First-principles data

[PBEsol+D3] xenon (Xe) in No. 194: calculated direct gap Eg,dir = 6.060 eV [experimental value: Xe (fcc, Fm-3m): band gap = 9.3 eV]
[PET-OMat-S (machine-learned potential)] MnSc3Mg2S8 in No. 166, at 2 GPa: V/N = 20.7 Å³/atom
[N12-SX] PbI4 in I-42m: calculated band gap Eg = 1.23 eV
[PBEsol] Sn2HfS6, freestanding sheet, strained +2.4% along both in-plane axes: hole effective mass (harmonic mean over directions) = 0.386 m_e, total energy per atom referenced to zero strain = 11.41 meV atom⁻¹, mean in-plane 2D stress (positive = tensile) = 1.914 N/m
[rMS-RPBEl] MnBAsO in No. 26, at 12 GPa: largest local magnetic moment (spin contribution) = 3.280 μB
[RPA@r2SCAN] Cu2AgRbH4 in No. 216: E_f = 0.27 eV atom⁻¹
[r²SCAN] Bi2CuLiSe4 in No. 10: V/N = 23.2 Å³/atom
[HISS] Fe2CaB2 in No. 139: net magnetic moment μ = 0.00 μB per atom
[HSE06+D3] hafnium diselenide (HfSe2) in No. 166: calculated direct gap Eg,dir = 2.246 eV, G_VRH = 14.95 GPa, VRH-averaged elastic modulus E = 37.84 GPa, C11 = 119.6 GPa, C12 = 22.48 GPa, C13 = 4.65 GPa [experimental value: HfSe2 (1T, P-3m1): smallest direct gap = 2.02 eV (reflectivity)]
[r²SCAN] Bi2Ba2O5 in No. 14, under uniaxial strain of +0.75% in the [010] direction: V/N = 18.8 Å³/atom
[PET-MAD-S 1.6+D3(BJ) (machine-learned potential)] CoKO2 in No. 166: V/N = 10.9 Å³/atom [experimental value: CoKO2 (P4/nmm): volume = 14.36 Å³/atom (diffraction)]
[HSE06] In3Cs in No. 119, under uniaxial strain of -1% in the [001] direction: V/N = 36.0 Å³/atom [experimental value: unstrained In3Cs (I-4m2): volume = 34.77 Å³/atom (diffraction)]
[PBEsol] AuK2Rb2Br2Cl in No. 10: V/N = 36.5 Å³/atom
[LDA] TiNb4Pt3 in Cmmm (remark: doubtful: it includes the strain energy of another functional's geometry): E_f = -0.55 eV atom⁻¹
[HSE06] ZnMnSrAs in No. 129 (remark: doubtful; without LO-TO splitting): maximum zone-center phonon frequency (no LO-TO splitting) = 229 cm-1
[r²SCAN] W2Pt2AlCu in P21/m: unit-cell edge length a = 5.460 Å, lattice parameter b = 2.747 Å, unit-cell edge length c = 11.75 Å, mass density = 15.99 g/cm³, average nearest-neighbor distance ⟨dNN⟩ = 2.641 Å, angle between the a and c axes of the conventional cell = 90.65 deg
[MACE-MPA-0+D3(BJ) (machine-learned potential)] SiSSe in No. 25: V/N = 23.4 Å³/atom
[PBEsol] Co3CuInSn in P3m1: density of states N(E) averaged over approximately EF ± 0.2 eV = 0.644 states/eV per atom
[r²SCAN] Nb12TiTa2 in No. 87, under uniaxial strain of -1.5% in the [001] direction: unit-cell edge length a = 7.412 Å, unit-cell edge length c = 9.759 Å, mass density = 9.444 g/cm³, average nearest-neighbor distance ⟨dNN⟩ = 2.823 Å, minimum first-shell coordination distance d_min of Ta = 2.864 Å, longest center-to-vertex distance in the Ta coordination polyhedron = 2.883 Å
[MACE-MPA-0+D3(BJ) (machine-learned potential)] Pb2BaCs2Te4 in No. 12 (remark: without LO-TO splitting): maximum zone-center phonon frequency (no LO-TO splitting) = 131 cm-1
[SevenNet-0 (machine-learned potential)] PtHfVSe6 in No. 156 (remark: doubtful: it includes the strain energy of another functional's geometry): E_f = -0.77 eV atom⁻¹
[r²SCAN] MoCo3Si4 in R3, +3% biaxial strain in the (10-10) plane: mean biaxial stress (tension positive) = 9.842 GPa
[DD-RSH-CAM] C6H18B3Cl6N3Ge3 in No. 161, in the C6H18B3Cl6N3Si3 lattice: calculated direct gap Eg,dir = 8.260 eV
[PBEsol+DMFT] BaNb5O8 in P4/m: largest local d moment surviving at long times in the paramagnet = 0.085 μB, max. instantaneous d moment = 1.540 μB, effective mass enhancement = 1.105